formula & space group & system & method & volume [Å³/atom] & lab value \\
\hline
CsIF6 & No. 148 & -1% equibiaxial strain in (10-10) & LDA & 16.2 & - \\
GaInCu2Ti2 & No. 187 & - & r2SCAN & 15.4 & - \\
rock-salt InP & Fm-3m & +0.5% biaxial strain in the (110) plane & r2SCAN & 20.9 & unstrained InP (F-43m): volume = 25.03 Å³/atom (diffraction) \\
AlRu & No. 10 & - & MACE-MPA-0 (machine-learned potential) & 13.6 & AlRu (Pm-3m): volume = 13.39 Å³/atom (diffraction) \\
eta-Mn3N2 & - & - & r2SCAN & 10.6 & - \\
Mo5Lu & No. 123 & -1% [100] uniaxial strain & r2SCAN & 16.9 & - \\
CsRb4AgO2Te & P4/mmm & - & MACE-MPA-0 (machine-learned potential) & 36.1 & - \\
Mg4SSe3 & No. 221 & -0.5% [001] uniaxial strain & r2SCAN & 19.6 & - \\